Computed values

Within r2SCAN+rVV10, a (11-20) slab of AgCSO<sub>3</sub>F<sub>3</sub> (R-3) (outermost layer half a layer of Ag<sub>2</sub>C<sub>2</sub>S<sub>2</sub>, subsurface F) is found to have a directionally averaged tensile surface stress of 0.0 N/m.
The (100) facet of barium yttrium manganese oxide (BaYMn2O5) (P4/mmm) (outermost layer BaYO2, subsurface Mn2O3) was studied in DFT-r2SCAN, where its WF equals 1.31 eV.
Within DFT-HSE06, the titanium-yttrium pair (TiHf–YHf) in hafnon (HfSiO<sub>4</sub>) is found to have a donor level (0/+) above E<sub>v</sub> of 0.43 eV, a donor level (0/+) below E<sub>c</sub> of 6.81 eV, an acceptor level (-/0) above E<sub>v</sub> of 0.49 eV, an acceptor level (-/0) below E<sub>c</sub> of 6.76 eV, a double acceptor level (2-/-) above E<sub>v</sub> of 4.13 eV and a double acceptor level (2-/-) below E<sub>c</sub> of 3.11 eV.
A neutral strontium vacancy (VSr) in CuSrP<sub>2</sub>O<sub>7</sub> (P2<sub>1</sub>/c) (strontium-rich environment) was studied in DFT-r2SCAN, where its formation energy of the unrelaxed defect equals 12.08 eV.
Experimentally, BeSiN2 (Pna21) has a volume of 8.36 Å³/atom (diffraction). orthorhombic BeSiN<sub>2</sub> was studied in DFT-r2SCAN, where its volume per atom equals 8.3 Å^3/atom.
A (101) slab of RhSbO<sub>4</sub> (I4<sub>1</sub>md) (outermost layer O, subsurface RhO<sub>2</sub>, from the bulk band edges) was studied in DFT-HSE06, where its ionization energy equals 7.63 eV.
Within r2SCAN with HSE06 band edges, Zr on Y's site in Sr6Y2Al4O15 (C2) (in the growth that favours it most) (remark: further charges may be stable) is found to have a formation energy at the VBM for charge state +1 of -3.81 eV and a formation energy at the VBM for charge state -1 of 7.01 eV.
Within DFT-r2SCAN, a (10-10) slab of Mn<sub>2</sub>FeC<sub>6</sub>N<sub>6</sub> (P-31m) (outermost layer 2 N, subsurface Mn) is found to have a sphere-integrated magnetisation of the outermost manganese atoms of 3.94 Bohr magnetons.
Within r2SCAN with HSE06 band edges, Rh<sub>2</sub>BaGe<sub>4</sub>S<sub>6</sub> (Pbca) is found to have a Fermi-level limit for hole doping measured upward from the top of the valence band of -0.12 eV.
Within r2SCAN with HSE06 band edges, a lithium-on-tantalum antisite defect (LiTa) in ordered LiTa<sub>0.125</sub>Nb<sub>0.875</sub>O<sub>3</sub> (R3) (growth conditions giving the lowest defect formation energy) is found to have an E<sub>form</sub> (E<sub>F</sub> at midgap) of 3.40 eV.
A neutral oxygen vacancy (VO) in Ta<sub>2</sub>SrBaO<sub>7</sub> (Immm) (4h site at (0, 0.21, 0.5), O-rich conditions) was studied in DFT-r2SCAN, where its formation energy E<sub>f</sub> equals 5.75 eV.
Within DFT-HSE06, the indium-lithium pair (InZn–LiZn) in B4 ZnO (remark: a level of Li_Zn(0) may be missing; Li_Zn probably holds its hole too weakly here) is found to have an association energy (positive = bound) for E<sub>F</sub> at the VBM of 0.43 eV and an association energy (positive = bound) for neutral defects of 2.96 eV.
Within DFT-r2SCAN, a hole trapped by its own lattice distortion in Ga<sub>2</sub>ZnO<sub>4</sub> (Imma) is found to have a trapping energy of 0.33 eV, a trap level above the valence band edge of 1.03 eV, an energy cost of the lattice distortion of 0.70 eV and an activation energy for hopping of 0.07 eV.
A (100) slab of mitscherlichite (K<sub>2</sub>CuCl<sub>4</sub>·2H<sub>2</sub>O) (outermost layer 2 Cl, subsurface 2 H, from the bulk band edges) was studied in DFT-HSE06, where its electron affinity (EA) equals 5.30 eV.
A substitutional aluminum impurity at the zirconium site (AlZr) in Ruddlesden-Popper ZrBa<sub>2</sub>O<sub>4</sub> was studied in DFT-HSE06, where its acceptor level (-/0) above E<sub>v</sub> equals 0.84 eV and its acceptor level (-/0) below E<sub>c</sub> equals 3.76 eV.
Within DFT-r2SCAN, a (10-10) slab of SnIrZr (P-62m) (outermost layer Zr, subsurface Ir) is found to have a WF of 3.95 eV.
Within r2SCAN with HSE06 band edges, a substitutional chromium impurity at the copper site (CrCu) in ordered CuInSe<sub>0.5</sub>S<sub>1.5</sub> (C2) (growth conditions giving the lowest defect formation energy) is found to have an E<sub>form</sub> (E<sub>F</sub> at midgap) of 1.11 eV.
Within r2SCAN+rVV10 with HSE06 band edges, a substitutional lithium impurity at the cadmium site (LiCd) in CdKSb (P4/nmm) (growth conditions giving the lowest defect formation energy) is found to have an E<sub>form</sub> (E<sub>F</sub> at midgap) of -0.18 eV.
A (110) slab of L12 Ga<sub>3</sub>Sc (Pm-3m) (outermost layer 2 Ga, subsurface ScGa) was studied in DFT-r2SCAN, where its WF equals 4.21 eV.
Within DFT-r2SCAN, the (001) surface of TcAl6 (Cmcm) (ending in half a plane of Al over 2 Al) is found to have a WF of 4.46 eV.
Within DFT-HSE06, Sr on Zr's site in monoclinic ZrO2 (P21/c) (remark: shallow levels aren't counted) is found to have a lowest stable charge state of -2 e.
A (001) slab of VS<sub>3</sub> (P2<sub>1</sub>/m) (outermost layer 2 S, subsurface V) was studied in r2SCAN+rVV10, where its directionally averaged tensile surface stress equals 0.0 N/m.
Within r2SCAN with HSE06 band edges, S on Zn's site in ZnAl2S4 (Fd-3m) (in the growth that favours it most) is found to have a formation energy at the VBM for charge state +2 of 0.34 eV, a formation energy at the VBM for charge state +1 of 1.00 eV, a formation energy at the VBM for charge state 0 of 1.88 eV, a formation energy at the VBM for charge state -1 of 3.97 eV and a formation energy at the VBM for charge state -2 of 6.53 eV.
A substitutional bromine impurity at the tellurium site (BrTe) in ScSiTe<sub>3</sub> (P-31m) was studied in r2SCAN+rVV10 with HSE06 band edges, where its transition level (-/+) above E<sub>v</sub> equals 1.02 eV and its transition level (-/+) below E<sub>c</sub> equals 0.22 eV.